HSE run on MnInNO (space group Pmc2_1, orthorhombic), with the lattice vectors of MgInNO finished: density of states within about 0.2 eV of the Fermi level = 0.044 states/eV per atom, spin polarisation near the Fermi level = 83.53 %, largest spin moment on one atom = 4.202 μB
HSE run on MgNbCu4 (space group F-43m, cubic) finished: bulk modulus = 126 GPa
GGA-PBEsol run on zinc-blende BeS (space group F-43m, cubic) finished: static dielectric constant = 7.2
HSE run on ordered Mg0.4Hg0.2Zn0.4Te (space group R3m, rhombohedral), external pressure of 0.5 GPa finished: lattice constant a = 4.474 Å, lattice constant c = 54.99 Å, density = 5.320 g/cm³, mean distance to the nearest neighbour = 2.719 Å, shortest distance from Hg to its first shell of neighbours = 2.795 Å, longest distance from Hg to its first shell of neighbours = 2.809 Å
r²SCAN run on Cd2Pb3S3Se2 (space group Imm2) finished: hole mass (harmonic mean over directions) = 1.721 m_e
LDA run on ZnNi2AuN (space group P4/mmm, tetragonal) (remark: doubtful: it includes the strain energy of another functional's geometry) finished: formation energy = -0.10 eV per atom
r²SCAN run on Pd4ZnCuAl2 (space group Cmmm) finished: density of states within about 0.2 eV of the Fermi level = 0.330 states/eV per atom
PET-OMat-S (machine-learned potential) run on BaNiZnAl2 (space group I4mm, tetragonal) finished: volume = 21.2 Å³ per atom
optPBE-vdW run on Nb2Rh2In (space group I4/mmm, tetragonal) finished: volume = 17.3 Å³ per atom
vdW-DF-cx run on ZnPdP (space group F-43m, cubic) finished: formation energy = -0.24 eV per atom
r2SCAN+D3(BJ)-ATM+SOC run on La2ZrTaGe2 (space group Immm, orthorhombic) finished: formation energy = -0.63 eV per atom
PBEsol+DMFT run on GaRh3 (space group I4/mmm, tetragonal) finished: largest lasting moment of a d shell in the paramagnet = 0.117 μB, largest instantaneous moment of a d shell = 1.283 μB, mass enhancement of the quasiparticles = 1.182
r2SCAN+D3(BJ) run on YTiInGa (space group F-43m) (remark: not the ground state) finished: magnetic moment = 0.45 μB per atom
MS2 run on CaLi2AlS4 (space group I-42m, tetragonal) (remark: doubtful: it includes the strain energy of another functional's geometry) finished: formation energy = -1.38 eV per atom
GGA-PBEsol run on Ti2VC2 (space group R-3m, rhombohedral) finished: bulk modulus = 178 GPa
LDA run on MnFeCo2Ni6 (space group Pm) finished: density of states within about 0.4 eV of the Fermi level = 1.419 states/eV per atom, spin polarisation near the Fermi level = -33.37 %, largest spin moment on one atom = 2.214 μB
r2SCAN+D4 run on CaO finished: volume = 13.7 Å³ per atom; vs experimental value: volume = 13.97 Å³/atom (293 K, diffraction)
r2SCAN+D3(BJ) run on TiMoS4 (space group R3m, rhombohedral), -1.6% strain applied along the [1-100] axis (remark: without LO-TO splitting) finished: highest zone-center phonon = 458 cm⁻¹
HSE run on chalcopyrite In0.5Ga0.5As finished: calculated smallest direct gap = 0.770 eV; vs experimental value: In0.5Ga0.5As (alloy, F-43m): band gap = 0.81 eV
SevenNet-l3i5 (machine-learned potential) run on SrLiAuGeS2Se2 (space group P1, triclinic) finished: shear modulus (Hill average) = 10.70 GPa, Young's modulus (Hill average) = 28.04 GPa, highest zone-centre vibration of the computed cell = 386.4 cm⁻¹, Poisson's ratio (Hill average) = 0.311, longitudinal speed of sound in a polycrystal = 2.835 km/s, transverse speed of sound in a polycrystal = 1.486 km/s
GGA-PBEsol run on HfTaSi (space group Ima2, orthorhombic) finished: density of states within about 0.2 eV of the Fermi level = 0.532 states/eV per atom, shear modulus (Hill average) = 123.5 GPa, Young's modulus (Hill average) = 303.0 GPa, Drude plasma energy (mean over directions) = 3.998 eV, resistivity times mean free path, ρλ (mean over directions) = 13.75 10⁻¹⁶ Ω m², energy relative to the P4/nmm structure = 3.93 meV/atom
GGA-PBEsol run on ordered GeS0.5Te0.5 (space group Cm, monoclinic) (remark: doubtful) finished: longest distance from Te to its first shell of neighbours = 3.118 Å
LDA run on Cr3Si-type V3Ni finished: density of states within about 0.2 eV of the Fermi level = 1.454 states/eV per atom
GGA-PBEsol run on Mo3Ru2Cu3 (space group Amm2, orthorhombic) finished: bulk modulus = 240 GPa
GGA-PBEsol run on BaLuCuSe3 (space group Cmcm, orthorhombic) finished: formation energy = -1.57 eV per atom
r2SCAN+rVV10 run on CsOsF6 (space group R-3m, rhombohedral) finished: volume = 17.7 Å³ per atom
TPSSh run on BaCdLa2O5 (space group Immm, orthorhombic) finished: calculated smallest direct gap = 3.586 eV
r2SCAN+rVV10 run on IrTeBr (space group P3m1) finished: electron effective mass = 1.04 electron masses
HSE06+D3(BJ) run on As3P (space group P-1, triclinic) (remark: doubtful: it includes the strain energy of another functional's geometry) finished: energy of mixing from P and As in the Cmce structure = 26.60 meV/atom
r²SCAN run on WMoAl2 (space group Pm), on the lattice of WMoNi2 finished: phonon-limited resistivity at 300 K = 12.0 μΩ cm
r²SCAN run on Hf4CN3 (space group P-3m1, trigonal) finished: density of states within about 0.2 eV of the Fermi level = 0.223 states/eV per atom
GGA-PBEsol run on MoMn2Pt (space group P4/mmm, tetragonal) finished: lowest optical phonon at the zone centre (negative if imaginary) = 125.8 cm⁻¹